Simulation summary

LDA predicts that Ba2CN2Br2 in C2/m has a theoretical band gap of 4.13 eV.
HSE03 predicts that HgCd3Se2STe in Cm, No. 8 has a theoretical band gap of 0.67 eV.
HSE06 predicts that Zn3Be2STe4 in R3m, No. 160 has a theoretical band gap of 1.87 eV.
LAK predicts that HfLa2MgO6 in R-3, No. 148 has a theoretical band gap of 5.20 eV.
r²SCAN gives NaHgSbSe4 in I-4 a theoretical band gap of 1.48 eV.
evGW@r2SCAN predicts that AlAs (aluminum arsenide) has a theoretical band gap of 2.40 eV. Experimentally, it has a band gap of 2.13 eV (indirect).
HSE06 gives In3SeS in P2/m a theoretical band gap of 0.00 eV.
HSE06 predicts that InZnPtRh in Pmmm, No. 47 has a theoretical band gap of 0.00 eV.
BLYP gives CaSrBaB2O6 in Cm, No. 8 a theoretical band gap of 4.21 eV.
M08-SO predicts that ZnHgTe2 in P3m1 (-1.5% biaxial strain in the (11-20) plane) has a theoretical band gap of 2.20 eV.
GW (G0W0 from r2SCAN) predicts that RuRb2O2Cl4 in I4/mmm, No. 139 (in the unit cell of Cs2RuO2Cl4) has a theoretical band gap of 4.46 eV.
HSE06 gives Al4RhNi2Co in Pmmm, No. 47 a theoretical band gap of 0.00 eV.
BEEF-vdW gives MgC2 (magnesium acetylide) in P4_2/mnm, No. 136 a theoretical band gap of 2.81 eV.
HSE06 predicts that MnCo2Sn in P4/mmm has a theoretical band gap of 0.00 eV.
GW (G0W0 from HSE06) predicts that GaIn3Te2Se2 in Cm, No. 8 has a theoretical band gap of 1.30 eV.
SCAN+rVV10 gives LT-PtTiGe a theoretical band gap of 1.18 eV.
HSE06 predicts that HgAgCsSe2 in I-4m2, No. 119 has a theoretical band gap of 1.05 eV.
GW (G0W0 from HSE06) predicts that CuNa5O4 in C2/m, No. 12 has a theoretical band gap of 3.59 eV.
HSE06 gives HgN2 in C2/m, No. 12 a theoretical band gap of 0.74 eV.
optB88-vdW gives GaNiFe2 in F-43m, No. 216 (in the unit cell of Fe2NiSi) a theoretical band gap of 0.00 eV.
DD-PBE0 gives AlGaO3 in R32, No. 155 a theoretical band gap of 7.14 eV. As measured, AlGaO3 (alloy, R-3c) has a band gap of 6.45 eV (film, XPS energy-loss onset).
PBEsol predicts that Al3P2As in P3m1, No. 156 (at 1 GPa) has a theoretical band gap of 1.19 eV.
MN12-SX gives WC-type niobium mononitride (at 2.5 GPa) a theoretical band gap of 0.00 eV. As measured, NbN (Fm-3m) at ambient pressure has a band gap of 0 eV (a metal, no gap).
HSE06 predicts that Na4Br3F in Pm-3m, No. 221 has a theoretical band gap of 5.75 eV.
HISS predicts that Ir2Ni in P-3m1 (-2% uniaxial strain along [11-20]) has a theoretical band gap of 0.00 eV.
optPBE-vdW gives BiZrZn in P4/nmm, No. 129 a theoretical band gap of 0.00 eV.
HSE06 gives Ba3B2Hf3O12 in P-62m, No. 189 a theoretical band gap of 5.31 eV.
HSE06 predicts that AlGaIn3Sb5 in R3m, No. 160 (remark: doubtful) has a theoretical band gap of 0.25 eV.
HSE06 gives ZnMgO2 in P4/mmm, No. 123 (at 10 GPa) a theoretical band gap of 3.65 eV. In the lab, Mg0.5Zn0.5O (alloy) shows a band gap of 4.5 eV (film).
r²SCAN gives SnGa2AgSr in Imm2, No. 44 a theoretical band gap of 0.00 eV.
HSE06 gives PbGeTeO6 in P312, No. 149 a theoretical band gap of 3.45 eV.
LDA predicts that Al5Ni in C2/m, No. 12 has a theoretical band gap of 0.00 eV.